Computed values

With r²SCAN, we obtain for Fe$_5$GaAl$_4$ (space group P4/mmm, no. 123) an incompressibility of 141 GPa. Calculations on L12 MnNi3 (space group Pm-3m) with r²SCAN yield an incompressibility of 190 GPa. Calculations on Ti$_8$ON$_4$ (space group P$\bar{4}$m2, no. 115) with r²SCAN yield an incompressibility of 213 GPa. With r²SCAN+rVV10, we obtain for Ba2W3O10 (space group C2/m) an incompressibility of 137 GPa. With PBEsol, we obtain for Ti$_3$SnO$_8$ (space group P2, no. 3) an incompressibility of 207 GPa. Calculations on Fe2CoCu (space group I4/mmm) with r²SCAN yield an incompressibility of 180 GPa. With r²SCAN, we obtain for Cu$_2$ZnSnTe$_3$Se (space group P1, no. 1) an incompressibility of 54 GPa. Calculations on UCo2Ga (space group P63/mmc) with r²SCAN yield an incompressibility of 107 GPa. With r²SCAN, we obtain for CaIrGa (space group Pnma) an incompressibility of 104 GPa. Calculations on CaSe (space group F$\bar{4}$3m, no. 216) with r²SCAN yield an incompressibility of 35 GPa. In the lab, CaSe (Fm-3m) shows a bulk modulus of 51 GPa (equation of state). Calculations on Al$_2$CO (space group R$\bar{3}$m, no. 166) with r²SCAN yield an incompressibility of 204 GPa. With r²SCAN, we obtain for Mn$_3$Fe$_{13}$ (space group Amm2, no. 38) an incompressibility of 133 GPa. Calculations on HgCdSeS (space group R3m) with r²SCAN yield an incompressibility of 55 GPa. With r²SCAN, we obtain for MgHfF$_6$ (space group Fm$\bar{3}$m, no. 225) an incompressibility of 83 GPa. Calculations on Cu$_2$BeSnS$_4$ (space group I$\bar{4}$2m, no. 121) with r²SCAN yield an incompressibility of 83 GPa. With r²SCAN+rVV10, we obtain for La2H3O (space group Pn-3m) an incompressibility of 87 GPa. Calculations on Ag5Cl7 (space group P-1) with r²SCAN+rVV10 yield an incompressibility of 45 GPa. With r²SCAN, we obtain for Gd$_3$CdAlS$_7$ (space group P6$_3$, no. 173) an incompressibility of 59 GPa. Calculations on Sc$_2$CoIn$_8$ (space group P4/mmm, no. 123) with r²SCAN yield an incompressibility of 74 GPa. With r²SCAN, we obtain for HoPt$_3$ (space group Pm$\bar{3}$m, no. 221) an incompressibility of 194 GPa. Calculations on BiSc$_3$Te$_2$ (space group Immm, no. 71) with r²SCAN yield an incompressibility of 65 GPa. Calculations on NaLaSe4 (space group P4/nbm) with r²SCAN+rVV10 yield an incompressibility of 39 GPa. Calculations on Cu$_2$BeSiTe$_4$ (space group I$\bar{4}$2m, no. 121) with r²SCAN yield an incompressibility of 59 GPa. With r²SCAN+U, we obtain for Li$_2$Mn$_3$(BO$_3$)$_3$ (space group P1, no. 1) an incompressibility of 89 GPa. With r²SCAN, we obtain for YCoGa$_3$Ge (space group I4mm, no. 107) an incompressibility of 97 GPa. Calculations on Li4Ti5O12 (space group C2/c) with r²SCAN+U yield an incompressibility of 117 GPa. With r²SCAN, we obtain for Tm$_2$Sc$_3$S$_6$ (space group C2/m, no. 12) an incompressibility of 86 GPa. With r²SCAN, we obtain for Na$_2$CeO$_3$ (space group C2/c, no. 15) an incompressibility of 69 GPa. With r²SCAN+rVV10, we obtain for CaF2 (space group Fm-3m) an incompressibility of 93 GPa. In experiments on it, the bulk modulus is 86.3 GPa (fluorite, 298 K, adiabatic, from single-crystal constants). With r²SCAN, we obtain for Y$_3$Ge$_3$Si$_2$ (space group P$\bar{6}$2m, no. 189) an incompressibility of 80 GPa. Calculations on Nd$_2$Zn$_2$Ga$_3$ (space group Cmcm, no. 63) with r²SCAN yield an incompressibility of 79 GPa. With r²SCAN, we obtain for Cr$_2$Ru (space group Fd$\bar{3}$m, no. 227) an incompressibility of 274 GPa.